Crystal, Symmetry, Case, Functional, Remark, Result, expt.
NbNi4Al, F-43m, -, HSE06 hybrid DFT, without LO-TO splitting, highest phonon wavenumber at q = 0 (without LO–TO splitting) 419 cm⁻¹, -
BaCu3InS4, Ama2, -, PET-OMat-S (machine-learned potential), -, bulk modulus K 54 GPa, -
C2N2O2Se, Pnma, at 1 GPa, r2SCAN+D4+SOC, -, theoretical E_gap 2.11 eV, -
C12H16Cl2AuN4O2, P-1, "(001) plane strained biaxially by +1.6%, remaining dimensions unchanged", optB88-vdW, "doubtful: the average over energy may be far from the value at the Fermi level itself, and can even change the other way", DOS within ~0.4 eV of EF 0.074 states/eV per atom, -
Fe4Co3, I4/mmm, -, SevenNet-0 (machine-learned potential), -, enthalpy of formation -0.06 eV/atom, -
Ba2HfO4, I4/mmm, "+1% biaxial strain in the (110) plane, other dimensions held", GLLB-SC, -, "theoretical direct gap Eg,dir 6.505 eV", -
ScTaAu8, P4/m, -, HSEsol, -, theoretical E_gap 0.00 eV, -
PtZr2Se3Te2S, Cm, -, SevenNet-0 (machine-learned potential), doubtful: it includes the strain energy of another functional's geometry, enthalpy of formation -0.92 eV/atom, -
hematite (Fe2O3), -, sheared by +1.12% between the [11-20] and [0001] axes, DFT (PBEsol), -, magnetic moment 0.40 μB/atom, "unstrained Fe2O3 (α (hematite), R-3c): saturation moment per atom = 0.002 μB (in a saturating field, along perpendicular to [111], weak ferromagnetic moment of canted antiferromagnet)"
PtNi2In4, R-3m, "ε_[0001] = -1.5%, uniaxial", DFT (PBEsol), -, theoretical E_gap 0.00 eV, -
YSiGe, P-6m2, "P-6m2 ordered phase, 33% dissimilar pairs", HSE06 hybrid DFT, doubtful, DOS within ~0.4 eV of EF 0.466 states/eV per atom, -
beta-Li3TaO4, -, -, DFT (PBEsol), -, volume per atom 9.3 Å³/atom, "volume = 9.43 Å³/atom (293 K, diffraction)"